First-principles data

| Formula | Symmetry | System | Theory | Theoretical smallest direct gap [eV] | experiment |
|---|---|---|---|---|---|
| LaTaO4 | P4/nbm | - | HISS | 6.862 | - |
| hexagonal WSi2 | - | uniaxially strained by -0.8% along [11-20] | HSE06 | 1.087 | - |
| Al2O3 | R-3 | - | PBEsol | 5.840 | Al2O3 (α, R-3c): band gap 8.7 eV (single crystal) |
| tetragonal CdAg2TiS4 | I-4 | - | HSE06 | 2.566 | - |
| Ga2S2Te | I41md | - | HSE06 | 3.204 | - |
| tetragonal SnF4 | I41md | - | rev-vdW-DF2 | 3.117 | - |
| tetragonal Mg2ZnO3 | I4/mmm | - | HSE06 | 5.186 | - |
| monoclinic MgHg2S3 | Cc | under uniaxial strain of +3.6% in the [010] direction, other dimensions fixed | WC | 0.628 | - |
| rhombohedral ordered In0.4Ga0.4Al0.2Sb | R3m | - | HSE06 | 0.301 | - |
| trigonal AlBNP | P3m1 | uniaxially strained by -1% along [1-100] | LDA | 1.302 | - |
| Sc2InAlN4 | P4mm | - | HSE06 | 1.475 | - |
| beta′-MoO3 | - | - | LDA | 1.253 | MoO3 (orthorhombic alpha-MoO3, Pnma): smallest direct gap 3.2 eV (nanostructure, diffuse reflectance spectroscopy) |